DFT results

compound; symmetry; system; functional; result; experiment
Ba6SrCuSn8O24; Amm2; element: Cu; harmonic phonons (r2SCAN, with PBEsol+U's Born charges); "single-axis r.m.s. atomic displacement √⟨u²⟩ of Cu at T = 0 K (r2SCAN meta-GGA) 0.0401 Å; single-axis r.m.s. atomic displacement √⟨u²⟩ of Cu at T = 298 K (r2SCAN meta-GGA) 0.074 Å"; -
CuMg4V3O12; I-42d; -; r2SCAN meta-GGA; V/N 11.0 Å^3/atom; -
MgIn10Se16; P-4m2; neutral indium vacancy, In-rich; r2SCAN+rVV10; formation energy 3.55 eV; -
CuGaSe2; P2/m; -; rev-vdW-DF2; ΔEf -0.36 eV atom⁻¹; CuGaSe2 (I-42d): formation enthalpy -316.6 kJ/mol
Sr4Ta2O9; P21/c; -; r2SCAN meta-GGA; calculated minimum direct band gap 4.24 eV; -
Ca3Mg2As2Te2; R-3m; -; r2SCAN+rVV10; "shear modulus of elasticity 34 GPa; Young's modulus 83 GPa"; -
Tl23Cu7AuTcBr48; P-1; -; r2SCAN+U+rVV10; bulk modulus B0 19 GPa; -
MgMnO2; R-3m; -; r2SCAN+U; bulk modulus B0 163 GPa; -
Mg2AsN3; Cmc21; -; r2SCANh; "calculated minimum direct band gap 4.24 eV; bandgap calculated with spin–orbit coupling (SOC) 4.09 eV; theoretical density 3.86 g/cm3; energy relative to competing phases -145 meV atom⁻¹"; -
galena (PbS); -; -; G0W0 with spin-orbit coupling; calculated energy gap 0.42 eV; band gap 0.41 eV (powder, diffuse reflectance)
GdAlO3; R-3c; -; a learned potential, harmonic, on a structure that the potential relaxed and DFT didn't; "minimum optical mode frequency at Γ from a machine-learning force field (MLFF, imaginary modes negative) 40 1/cm; MLIP highest zone-center phonon frequency without the non-analytical correction 794 1/cm; MLIP-predicted frequency of the softest cell-doubling mode (negative for an unstable mode) 59 1/cm; imaginary soft-mode frequency from an ML potential (most negative value, 0 if none) 0 1/cm; highest phonon frequency from a machine-learned interatomic potential 796 1/cm; MLIP-predicted mean phonon wavenumber 395 1/cm"; -
Sr21B6N20; Pm; -; r2SCAN meta-GGA; net spin moment 0.00 μ_B/atom; -